First-principles data

According to PET-MAD-S 1.6 (machine-learned potential), HgCd5Te6 [Cm, No. 8] has a volume of 35.2 Å³/atom.
According to PET-MAD-S 1.6 (machine-learned potential), Ag2NiSn [F-43m] (-1.5% uniaxial strain along [001]) has a volume of 16.5 Å³/atom.
At the DFT (PBEsol) level, Sc5Al2P7 [C2/m, No. 12] (-1% biaxial strain in the (010) plane) shows a volume of 17.3 Å³/atom.
According to DFT (PBEsol), Al2AsSb [P3m1, No. 156] has a volume of 26.2 Å³/atom.
According to DFT (PBEsol), AlBAs2 [Cm, No. 8] (+0.5% biaxial strain in the (001) plane) has a volume of 18.9 Å³/atom.
According to PBEsol+D3(BJ), InGaO3 [R-3, No. 148] (+2% biaxial strain in the (0001) plane) has a volume of 11.4 Å³/atom. In the lab, unstrained InGaO3 (P63/mmc) shows a volume of 11.42 Å³/atom (diffraction).
According to DFT (PBEsol), AgNaO [P4/mmm] has a volume of 15.4 Å³/atom. Experiment gives AgNaO (I-4m2) a volume of 17.37 Å³/atom (diffraction).
According to MS2, rocksalt VN has a volume of 8.7 Å³/atom. Measurements on it find a volume of 8.77 Å³/atom (diffraction).
At the PBE+D3(BJ) level, SrSnO3 [Imma, No. 74] (-0.75% biaxial strain in the (001) plane) shows a volume of 13.7 Å³/atom. In the lab, unstrained SrSnO3 (Pnma) shows a volume of 13.13 Å³/atom (diffraction).
At the PET-OMat-S (machine-learned potential) level, IrCoAl2 [Fm-3m, No. 225] shows a volume of 12.8 Å³/atom.
At the DFT (PBEsol) level, Zn2Bi [P6/mmm] shows a volume of 20.3 Å³/atom.
At the DFT (PBE) level, La2PtAuAl6 [Cm, No. 8] (at 1 GPa) shows a volume of 20.6 Å³/atom.
According to PBE+U, Gd4IrNi6Si6 [Im-3m, No. 229] has a volume of 15.7 Å³/atom.
At the PET-MAD-S 1.6 (machine-learned potential) level, ZnGa2Se4 [Ama2, No. 40] shows a volume of 24.3 Å³/atom.
According to MACE-MPA-0 (machine-learned potential), MgZnW2O8 [P2, No. 3] (at 12 GPa) has a volume of 10.7 Å³/atom.
At the PET-OMAD-S (machine-learned potential) level, In2PAs [P-4m2, No. 115] shows a volume of 26.8 Å³/atom.